At the PET-MAD-S 1.6 (machine-learned potential) level, ordered In$_{0.4}$Ga$_{0.4}$Al$_{0.2}$As (space group #160) shows a cell volume per atom of 25.1 Å3/atom. At the SevenNet-0 (machine-learned potential) level, CoRhAl (space group #156) shows a cell volume per atom of 13.5 Å3/atom. At the r2SCAN level, La3Pt3InGa2 (space group Amm2) shows a cell volume per atom of 22.5 Å3/atom. According to PET-MAD-S 1.6 (machine-learned potential), ordered In$_{0.5}$Ga$_{0.5}$Sb$_{0.5}$As$_{0.5}$ (space group #156) has a cell volume per atom of 28.8 Å3/atom. At the PBEsol level, ordered Hf$_{2}$Ge$_{0.5}$Si$_{0.5}$N$_{4}$ (space group #12) shows a cell volume per atom of 11.8 Å3/atom. According to PET-MAD-S 1.6 (machine-learned potential), YLuO$_{3}$ (space group #194) has a cell volume per atom of 14.6 Å3/atom. At the PBE level, TiAg (space group C2/m) shows a cell volume per atom of 17.3 Å3/atom. As measured, TiAg (P4/mmm) has a volume of 17.17 Å³/atom (diffraction). At the PET-MAD-S 1.6 (machine-learned potential) level, magnesium diboride (MgB$_{2}$) (space group #65) shows a cell volume per atom of 9.4 Å3/atom. In the lab, MgB2 (P6/mmm) shows a volume of 9.68 Å³/atom (diffraction).